crystal	space group	case	theory	remark	volume [Å³ per atom]	lab value
ordered Ge0.4Sn0.6S0.8Se1.2	P3m1	-	HSE06+D3(BJ)	-	22	-
YNiSi2	R-3m	-	hybrid DFT (HSE06)	-	16	-
ordered W0.5Mo0.5Si2C3	P3m1	-	HSE12s	-	11	-
CoCuPd8	Cmmm	-	HSEsol	-	14	-
Cr3PtN	Pm-3m	-	SevenNet-0 (machine-learned potential)	not the ground state	11	-
Au2ZnSiO4	I-4	-	DFT (PBEsol)	-	13	-
HfTaGaC	P-3m1	-	r²SCAN+SOC	-	15	-
Hf2GeN4	I-42d	-2.4% uniaxial strain along [001]	DFT (LDA)	-	12	-
K2Li2ThO4	C2/m	-	DFT (PBEsol)	-	16	-
Sr2La4Pd3Pt3	I4/mmm	-	PET-MAD-S 1.6 (machine-learned potential)	-	24	-
Cs2GeF2Cl4	I4/mmm	+2% biaxial strain in the (001) plane	DFT (LDA)	-	26	-
ordered In0.6Al0.4P0.4Sb0.6	R3m	-	DFT (r2SCAN)	-	29	-
Ga	P-1	-	DFT (PBEsol)	-	18	Ga (Cmcm): volume = 18.68 Å³/atom (257 K, diffraction)
YNi2Al3	P6/mmm	-	DFT (r2SCAN)	-	16	-
Zr2MoAu	P4/mmm	-	mBEEF	-	19	-
Li2HfZnIn2	I4mm	-	HISS	-	18	-
InSBr	C2/m	-	HSE06+D3	-	30	-
CoCu5	Cmmm	-	r²SCAN+rVV10	-	11	-
ZnHfN2	I-42d	+0.8% biaxial strain in the (001) plane	r²SCAN+D3(BJ)	-	13	-
In3AuO6	P-1	-	DFT (PBEsol)	-	12	-
VPt3	Fmmm	-	DFT (r2SCAN)	-	15	VPt3 (Pm-3m): volume = 14.59 Å³/atom (diffraction)
LaPtCu4	P-6m2	-	DFT (r2SCAN)	-	16	-
CsKPdGe2	P-6m2	-	DFT (PBEsol)	-	41	-
chalcopyrite AgAlSe2	-	-	DFT (LDA)	-	23	volume = 23.83 Å³/atom (diffraction)
Ba2TiSnSe6	Fm-3m	-	DFT (LDA)	-	27	-
ordered Sr0.25Ca0.75RhSn	I4mm	-	r²SCAN+D3(BJ)-ATM	-	24	-
ZrZnSi	P-6m2	-	hybrid DFT (HSE06)	-	17	-
YFe2GeSi	I4mm	+0.75% biaxial strain in the (001) plane	MACE-MPA-0 (machine-learned potential)	-	16	-
rhombohedral BN	-	at 2 GPa	rev-vdW-DF2	-	8	BN (F-43m) at ambient pressure: volume = 5.91 Å³/atom (diffraction)
AgRhS2	R-3m	-	rev-vdW-DF2	-	19	-
Ra3BaO4	Cmmm	-	DFT (r2SCAN)	-	23	-
Ba2Ge	Fm-3m	-	DFT (LDA)	-	39	Ba2Ge (Pnma): volume = 38.42 Å³/atom (diffraction)